DFT results

Formula	Space group	System	Functional	Remark	Result	lab value
Rh8Ge	I4/mmm	-1.5% biaxial strain in the (110) plane	r²SCAN	doubtful	elastic strain energy 4.890 meV atom⁻¹	-
GaCuSTe	Cc	-	LAK	-	calculated energy band gap 1.22 eV	-
IrTi$_{2}$	Fd$\bar{3}$m	ε$_{biax}$ = +2.4% in the (111) plane	PBEsol	-	density of electronic states g(E) within roughly 0.4 eV on either side of the Fermi level 1.251 states/eV per atom; elastic strain energy 11.03 meV atom⁻¹; direction-averaged in-plane stress σ$_{ip}$ (positive for tension) 4.871 GPa	-
PbNa$_{2}$I$_{4}$	Imma	Imma chemical order, 46% hetero-pairs	PBEsol	-	ΔE$_{f}$ -1.12 eV atom⁻¹	-
KCsI$_{2}$O$_{6}$	Pm	ε$_{biax}$ = +0.75% in the (001) plane	r²SCAN	-	electron band mass 0.59 m₀	-
SnNiAuAg	P3m1	under 5 GPa	HSEsol	-	calculated energy band gap 0.00 eV	-
Cu$_{3}$YLa$_{2}$O$_{6}$	C2/m	ε$_{biax}$ = +3% in the (001) plane	r²SCAN	doubtful	electron band mass 0.72 m₀	-
ordered Sc$_{0.5}$Al$_{0.5}$N	Cm	-	r²SCAN	-	ΔE$_{f}$ -1.72 eV atom⁻¹	-
BaO$_{4}$	P2/m	-	r2SCAN+rVV10	-	ΔE$_{f}$ -1.13 eV atom⁻¹	-
GaNaCs$_{2}$Br$_{6}$	Fm$\bar{3}$m	-	PET-MAD-S 1.6+D3(BJ) (machine-learned potential)	-	longitudinal wave velocity of the polycrystalline aggregate 2.968 km s⁻¹; polycrystalline shear wave velocity 1.722 km s⁻¹; θ$_{D}$ from the mean sound velocity 179.7 K	-
La2CdZnBi2O2	P-4m2	-	MACE-MPA-0 (machine-learned potential)	-	single-crystal elastic constant C44 13.47 GPa; Poisson's ratio from the Hill-averaged bulk and shear moduli 0.340	-
Ga$_{2}$CuRh$_{2}$MnTi$_{2}$	P$\bar{4}$m2	-	PET-OMat-S (machine-learned potential)	without LO-TO splitting	highest Γ-point phonon frequency 285 cm-1	-
Bi$_{6}$S$_{2}$Te$_{7}$	C2/m	-	r2SCAN+D3(BJ)	-	ΔE$_{f}$ -0.29 eV atom⁻¹	-
CoAg$_{2}$SiTe$_{4}$	I$\bar{4}$2m	ε$_{biax}$ = +2.4% in the (001) plane	r²SCAN	-	net magnetic moment μ 0.37 μB per atom	-
VK$_{2}$Br$_{6}$	Fm$\bar{3}$m	opposite spins on successive (001) layers	HSE06	-	calculated energy band gap 1.65 eV	-
GaScYN$_{3}$	Imm2	under 5 GPa	HSE06	-	calculated lowest direct bandgap 2.729 eV	-
K2PbCd2Te4	C2/m	-1% uniaxial strain along [100]	HSE06	-	d$_{max}$ from Pb to its first coordination shell 3.770 Å; mean transverse strain ε$_{trans}$ 0.164 %	-
stibnite Sb$_{2}$S$_{3}$	Pnma	+0.75% strain applied along the [001] axis	sX-LDA	-	calculated energy band gap 1.50 eV	unstrained Sb2S3 (orthorhombic, Pnma): band gap 1.7 eV (300 K)
stannite CdCu$_{2}$GeSe$_{4}$	I$\bar{4}$2m	-	PBE0	-	calculated lowest direct bandgap 1.469 eV; median of the energy distribution of optical transitions 5.367 eV	band gap 1.2 eV (tetragonal stannite, single crystal, 300 K, optical absorption)
CdMg$_{2}$I$_{6}$	C2/m	-	MACE-MPA-0+D3(BJ) (machine-learned potential)	-	Hill shear modulus 8.60 GPa; Young's modulus E in the Hill approximation 21.79 GPa; Poisson's ratio from the Hill-averaged bulk and shear moduli 0.266	-
ordered In$_{0.5}$Al$_{0.5}$Te	Cm	-1.5% strain applied along the [100] axis	PBEsol	-	V/N 29.3 Å^3/atom	-
CdGeP$_{2}$	Amm2	-	PBEsol	-	mass density 4.526 g/cm^3; average nearest-neighbor distance ⟨d$_{NN}$⟩ 2.375 Å; lattice parameter along the a axis 8.016 Å; cell length b 7.951 Å; c lattice constant 11.38 Å	CdGeP2 (chalcopyrite, I-42d): density 4.48 g/cm³
Li$_{2}$SiSO$_{6}$	R3	-	PBEsol	-	ΔE$_{f}$ -1.94 eV atom⁻¹	-
InMoMg$_{2}$O$_{6}$	R3	+2% biaxial strain in (0001), no Poisson relaxation	LDA	-	net magnetic moment μ 0.10 μB per atom	-